First-principles data

Within HSE06, the (1 1 0) facet of chalcopyrite cadmium tin diarsenide in I-42d (4.3 Å thick film) is found to have a calculated energy gap of 1.68 eV. Measurements on bulk CdSnAs2 (chalcopyrite, I-42d) find a band gap of 0.26 eV (298 K).

A (0001) film of Si3N4 (about 7 Å thick) was studied in SCAN, where its calculated energy gap equals 2.31 eV.

MoTe2 in P21/m was studied in PBE+rVV10L, where its calculated energy gap equals 0.00 eV. Measurements on MoTe2 (P21/m) find a band gap of 0.01 eV (film, 1 layer, Arrhenius fit of resistance near charge neutrality).

Within LDA, ZrGeSi in Fdd2 is found to have a calculated energy gap of 0.00 eV.

SnGeSi4O12 in C2 was studied in HSE03, where its calculated energy gap equals 5.29 eV.

Within HSE06, the (10-10) facet of beta-tritin tetranitride in P6_3/m (7.6 Å thick film) is found to have a calculated energy gap of 0.42 eV. Experimentally, bulk Sn3N4 (γ, spinel, Fd-3m) has a band gap of 1.55 eV.

Y3Sc3FeSbP in Pm was studied in AM05, where its calculated energy gap equals 0.00 eV.

Within HSE06@PBE, zinc(II) chloride in Pna2_1 is found to have a calculated energy gap of 5.61 eV.